DFT results

CuAu₂Ni in Pmmm, orthorhombic by r²SCAN (remark: without LO-TO splitting) => top optical phonon 210 cm⁻¹
rock-salt ZnS by r2SCAN+rVV10 (remark: without LO-TO splitting) => top optical phonon 98 cm⁻¹ [experimental value: ZnS (F-43m): highest zone-centre phonon = 277 cm⁻¹ (Raman scattering at room temperature)]